Simulation summary

HfZr2SiO8 (Pm); r2SCAN meta-GGA; mean distance d_avg of the 6 nearest atoms from the Zr site: 2.091 Å
CdCl2 (R-3m), uniaxial ε_[11-20] = +2%, ε_⊥ = 0; DFT-LDA; calculated lowest direct band-gap energy E_dir: 3.515 eV [measured: unstrained CdCl2 (R-3m): band gap 6.4 eV (single crystal, near-normal-incidence reflectance)]
Ga3NPAs (P3m1), (11-20) in-plane biaxial strain of +1.2%; DFT (PBEsol); density of electronic states g(E) within roughly 0.2 eV on either side of the Fermi level: 0.086 states/eV per atom; strain energy per atom: 2.652 meV atom⁻¹; direction-averaged in-plane stress σ_ip (positive for tension): 2.036 GPa
C, sheet, -1% uniaxial strain in its plane, at right angles to a shortest lattice vector; GFN1-xTB (tight binding); min. optical phonon freq. at Γ (imag. as negative): 763.3 1/cm
BaLiTeF (P4/nmm), (110) in-plane biaxial strain of -1.6%; DFT (PBEsol); cell volume per atom: 23.5 A^3/atom
PbZrO2Se (P4/mmm), at 3 GPa; DFT (PBEsol); electron effective mass: 0.12 m₀
B4N3Sb (C2/m); rVV10; cell volume per atom: 13.1 A^3/atom
Cs3V2O2F7 (C2/c); PBE+U; cell volume per atom: 19.9 A^3/atom
Au (Fm-3m); DFT-LDA; K_0: 198 GPa [measured: bulk modulus 173.5 GPa (single crystal, from literature single-crystal elastic constants)]
AlBN2 (Pmc21), +3% uniaxial strain along [100]; DFT (PBEsol); maximum first-shell Al–neighbour separation r_max: 1.892 Å; average lateral strain: -0.496 %
ScSi2NbO8 (I-4m2), (001) in-plane biaxial strain of +3.6%; DFT (PBE); calculated lowest direct band-gap energy E_dir: 2.739 eV
Co3NiC2 (Pm), (001) in-plane biaxial strain of +1.2%; RPBE; calculated E_g: 0.00 eV